DFT results

crystal, symmetry, system, expt., theory, remark, result
In2SbAs, #122, -, "InAs0.50Sb0.50 (alloy, zinc blende, F-43m): band gap = 0.11 eV (film, 5 K, magneto-infrared transmission)", hybrid DFT (HSE06), -, calculated E_gap 0.3 eV
Zn2Al2S5, #5, -, -, DFT (r2SCAN), -, heat of formation -1.1 eV per atom
LaGaSe2, #6, -, -, "AMSET without the carriers' screening of phonons (r2SCAN's bands fitted to HSE06's, with spin-orbit coupling)", -, "AMSET-calculated electron mobility μe at 900 K 19 cm²/(V s); peak n-type thermoelectric power factor S²σ at 900 K from AMSET 12.7 μW/(cm K²); AMSET-predicted Seebeck coefficient α at 900 K for 10¹⁹ cm⁻³ electron doping -390 uV/K; zT_max (n-type, 900 K, assumed κ_lat) 0.69; electron drift mobility along the second-best axis at T = 900 K from AMSET 21 cm²/(V s); polar optical phonon scattering rate of electrons in the pure crystal at 900 K 180.3 per ps"
(210)-oriented trirutile-type nickel antimonate surface, -, -, -, DFT (r2SCAN), may be polar, surface formation energy 1.6 J m-2
Ge3P4, #121, "temperature: 600, bands: hse06, carriers: electrons, doping: 19", -, r2SCAN's bands fitted to HSE06's (with spin-orbit coupling), -, E_CBM − E_VBM of the bands used (HSE06+SOC) 0.53 eV
Ag2CdSiTeS3, Cm, -, -, B3LYP, -, magnetic moment 0.0 μ_B/atom
TbCu4Ga, #65, -, -, DFT (r2SCAN), -, rigidity modulus 54 GPa; Young's modulus 142 GPa
BiSe2 (bismuth diselenide), #12, -, -, r2SCAN+rVV10, -, rigidity modulus 16 GPa; Young's modulus 40 GPa
Zr2MnFe3, #166, -, -, DFT (r2SCAN), -, largest site-resolved magnetic moment 2.88 μB; saturation magnetisation μ_0M_s 0.91 T; absolute spin polarisation at the Fermi level 14 %; energy gain of the FM state over the most stable alternative spin configuration 88 meV per magnetic atom
TlIn3, #123, -, -, DFT (r2SCAN), -, compression modulus 37 GPa
Mg2Ge2AsP3, #5, -, -, DFT (r2SCAN), -, compression modulus 68 GPa
ZnGeAsP, #24, -, -, G0W0 with spin-orbit coupling, -, calculated E_gap 1.7 eV
LiNi2O4, Imma, -, -, r2SCAN+U, -, cell volume per atom 9 Å³ per atom
Sc2Ni2Sn, #127, -, -, "r2SCAN, from the Fermi surface", -, mean plasma frequency 4.31 eV
PaAs2, #129, -, -, DFT (r2SCAN), -, electric field gradient Vzz at the As site -21.08 10²¹ V/m²; ηQ(As) 0.00; nuclear quadrupole resonance frequency of arsenic-75 79.2 MHz; nuclear quadrupole coupling constant (NQCC) of ⁷⁵As 158.5 MHz
BiSc6Te5, C2/m, -, -, r2SCAN+rVV10, -, magnetic moment 0.0 μ_B/atom
(010)-oriented Sr3Se2S surface, #9, -, -, r2SCAN+rVV10, -, ionization energy 4.7 eV
(10-12)-oriented HfTaFe4 surface, #164, -, -, r2SCAN+rVV10, -, surface formation energy 3.2 J m-2
Cu5S4, #121, -, -, anisotropic Eliashberg theory in r2SCAN, -, "anisotropic Eliashberg Tc (r2SCAN, with any spin-orbit correction) 0.0 K"
BaZnAsH, P4/nmm, -, -, r2SCAN+rVV10, -, heat of formation -0.8 eV per atom
MgAl10O16, #160, -, -, DFT (r2SCAN), -, cell volume per atom 9 Å³ per atom
V4AlGeC2, P-6m2, -, -, DFT (r2SCAN), -, magnetic moment 0.0 μ_B/atom
ZnGaPS, #160, -, -, r2SCANh, without LO-TO splitting, highest optical phonon frequency at Γ 379 cm^-1
hexagonal Na3P, P63/mmc, -, -, "AMSET without the carriers' screening of phonons (r2SCAN's bands fitted to HSE06's, with spin-orbit coupling)", -, "ratio of POP to total scattering rate for holes in the pristine crystal at T = 600 K 92 %; ratio of the maximum p-type power factor along the best axis to the worst-axis power factor at the same carrier concentration (AMSET, 600 K) 4.5; (S²σ)_max for hole doping along the highest-PF axis (AMSET, T = 600 K) 11.8 μW/(cm K²); p-type conductivity at p = 10¹⁹ cm⁻³ and 600 K (AMSET) 3 S/cm; hole drift mobility μ computed using AMSET at a carrier density of 10¹⁹ cm⁻³ and 600 K 2 cm²/(V s)"
Ba3AlAs3, #64, -, -, "full matrix elements in PBEsol, on HSE06's bands", -, electron mobility calculated with full electron–phonon matrix elements 39 cm²/(V s)
rhombohedral barium cyanamide, -, -, -, DFT (r2SCAN), -, rigidity modulus 9 GPa; Young's modulus 25 GPa
Y2ZrO5, #14, -, -, DFT (r2SCAN), without LO-TO splitting, highest optical phonon frequency at Γ 742 cm^-1
Cd3BeS4, I-42m, -, -, "PBEsol, with HSE06's band energies", -, "share of electron resistivity from LA and TA phonon scattering (nearest 5%) 0.00 %; electron momentum scattering time 41 fs; electron mobility along the highest-mobility axis (full matrix elements) 330 cm²/(V s); n-type Seebeck coefficient magnitude predicted by that model for 10¹⁸ carriers/cm³ 260 uV/K; n-type density-of-states effective mass from HSE06 bands 0.21 m_e; ρ_acoustic/ρ_total for holes, to the nearest 5% 10 %"
BaSrZrNbO6, #99, -, -, DFT (r2SCAN), -, net transport spin polarization along the majority-spin direction 0.00 %; smallest principal plasma frequency 0.35 eV; largest principal plasma frequency 3.24 eV; ρλ figure of merit 37.8 10⁻¹⁶ Ω m²; resistivity–mean free path product along the most favorable axis 25.4 10⁻¹⁶ Ω m²; rms electron velocity at the Fermi level 5.30 10⁵ m/s
Ca4MgSn3, I4/mcm, -, -, DFT (r2SCAN), -, mean imaginary relative permittivity ε″ due to interband transitions in the 800–2500 nm range 8.2; mean absorption cross section per unit volume of a small sphere in water at wavelengths from 700 to 1350 nm 5.8 μm² per μm³; mean absorption cross section per unit volume of a small sphere in water at wavelengths from 400 to 700 nm 13.6 μm² per μm³
(112)-oriented YCu2Si2 surface, #139, -, -, DFT-PBEsol, -, surface formation energy 1.6 J m-2
BaMnS2, #62, -, -, DFT (r2SCAN), -, cell volume per atom 25 Å³ per atom